Computed values

tetragonal TaTiAlO₆ in P4₂nm by r²SCAN -> mass density 6.279 g/cm³, mean nearest-neighbor separation 1.924 angstrom, lattice parameter a 4.578 angstrom, length of lattice vector c 8.880 angstrom, avg. NN distance at the Ti site (6 neighbors) 1.966 angstrom
LaGe in Cmcm by MS-PBEl -> atomic volume 26.9 Å^3/atom
trigonal Re₃Si₂Te₆ in P3̄1c by r²SCAN -> E_form 0.34 eV per atom
orthorhombic Li₅NI₂ in Immm by r²SCAN -> E_form -1.03 eV per atom
MgSnPSb in I212121 by HSE -> E_form -0.25 eV per atom
orthorhombic Cr₄WMn in Pmma by r²SCAN -> mean density of states in a window of roughly ±0.4 eV centred on E_F 0.775 states/eV per atom, spin polarization P close to the Fermi level -1.65 %, largest on-site spin moment 3.337 μ_B
tetragonal Sn₂Ir₂La in I4/mmm, constrained to the LaIr₂Ga₂ lattice by HSE -> bulk modulus B 254 GPa
tetragonal HgPb₂SeTe₂ in I4/mmm by r²SCAN -> mean density of states in a window of roughly ±0.2 eV centred on E_F 0.174 states/eV per atom
UCuAs2 in P4/nmm by optB88-vdW (remark: doubtful: it includes the strain energy of another functional's geometry) -> E_form -0.45 eV per atom
orthorhombic Mo₅Al in Cmmm by r²SCAN -> atomic volume 15.5 Å^3/atom
orthorhombic NaLi₂Ba₃SbBi₂ in Imm2 by GGA-PBEsol -> hole effective mass (harmonic mean over directions) 0.175 m₀, relative energy vs. Amm2 ordering 0.037 meV/atom
tetragonal MnTl₂F₄ in I4/mmm by LDA+U -> hole effective mass (harmonic mean over directions) 1.111 m₀, largest on-site spin moment 4.659 μ_B
cubic K₂SiH₆ in Fm3̄m by GGA-PBEsol -> bulk modulus B 22 GPa
trigonal Co₆RhRu₃ in P3m1 by r²SCAN (remark: doubtful: it includes the strain energy of another functional's geometry) -> E_form 0.15 eV per atom
Ni7AuIn4 in P-6m2 by SCAN (remark: doubtful: the cell isn't fully relaxed) -> E_form 0.04 eV per atom
B2 RuV in Pm3̄m, -1.2% uniaxial deformation along [111] by SCAN -> mean density of states in a window of roughly ±0.2 eV centred on E_F 1.489 states/eV per atom, Fermi velocity averaged over the Fermi surface 3.284 10⁵ m/s, strain energy 0.986 meV/atom, stress along the uniaxial loading direction (positive for tension) -2.629 GPa
cubic InLiCs₂Cl₆ in Fm3̄m by WC -> computed band gap 2.78 eV
NbWMn2 in Fm-3m by HSE -> mean density of states in a window of roughly ±0.4 eV centred on E_F 0.416 states/eV per atom
Ca4Ir2NiPtN4 in Fmmm by GGA-PBEsol -> mean density of states in a window of roughly ±0.4 eV centred on E_F 0.375 states/eV per atom
hexagonal CuCN in P6mm by HSE06+D3 (remark: doubtful: two programs disagree under rev-vdW-DF2) -> computed min. direct gap 3.454 eV
hexagonal CaBaNH in P6₃mc, +1.2% uniaxial deformation along [0001] by r²SCAN -> electron effective mass 2.84 m₀
monoclinic C₁₄H₁₀ in P2₁, under 1.5 GPa by r²SCAN+D3(BJ) -> lattice parameter a 8.024 angstrom, lattice parameter b 5.702 angstrom, length of lattice vector c 9.032 angstrom, mass density 1.440 g/cm³, mean nearest-neighbor separation 1.135 angstrom, shortest C–neighbor distance in the first coordination shell 1.078 angstrom; vs experimental value: C14H10 (P21): a = 8.472, b = 6.166, c = 9.467 Å (on the paper's own axes)
monoclinic MoWTaS₆ in Cm by LDA (remark: doubtful: it includes the strain energy of another functional's geometry) -> E_form -1.20 eV per atom
orthorhombic Al₃Ti₂W in Amm2, -1.2% uniaxial deformation along [001] by PET-OMat-S (machine-learned potential) -> atomic volume 15.8 Å^3/atom
monoclinic BiCsF₄ in C2 by SCAN -> computed min. direct gap 5.139 eV
tetragonal Ir₃ZrY₂ in P4/mmm, biaxially strained by +2% in the (001) plane, cell otherwise fixed by LAK (remark: doubtful) -> mean density of states in a window of roughly ±0.2 eV centred on E_F 0.525 states/eV per atom
tetragonal Pt₃RuNb₂Si₄ in P4̄m2, under 15 GPa by GGA-PBEsol -> computed band gap 0.00 eV
Sc8Te3Se in Amm2 by GGA-PBEsol -> E_form -0.89 eV per atom
WAu4 in I4/m by GGA-PBEsol -> minimum optical phonon frequency ω_min at the Γ point (imaginary modes negative) 78.50 cm^-1
Ti3Sn in Pm-3m, +3.38% shear strain between [110] and [001] by LDA (remark: doubtful) -> Fermi velocity averaged over the Fermi surface 1.985 10⁵ m/s
tetragonal Ga₂Co₂Ir₂TiHf in P4̄m2 by LDA (remark: doubtful: it relaxed to a cell whose proportions differ from the given one's by over 8%) -> E_form -0.68 eV per atom
SrBi2PbO6 in R3, on the lattice of SrBi2TiO6 by r²SCAN -> mean nearest-neighbor separation 2.211 angstrom, avg. NN distance at the Pb site (6 neighbors) 2.175 angstrom